PBEsol+DMFT gives MnS2 in P63mc a calculated bandgap energy of 0.00 eV. In experiments on MnS2 (Pa-3), the band gap is 2.0 eV (approximate value quoted from Zhou et al.). r²SCAN+D3(BJ) predicts that a $\mathrm{v_{S}}$[0] center (site 1 of 4) in TiMo$_{3}$S$_{4}$Se$_{4}$ in P3m1, No. 156 (36-atom supercell, elemental reference states) has an energy of formation of 3.59 eV. PBEsol predicts that pyrochlore scandium pyrogermanate has a ΔH$_{f}$ of -2.67 eV per atom. r²SCAN+D3(BJ) predicts that a $\mathrm{Bi_{Ga}}$[0] center in BiGaSnTe in R3m, No. 160 (28 atoms/cell) has a density of states N(E) averaged over approximately E$_{F}$ ± 0.4 eV of 0.071 states/eV per atom.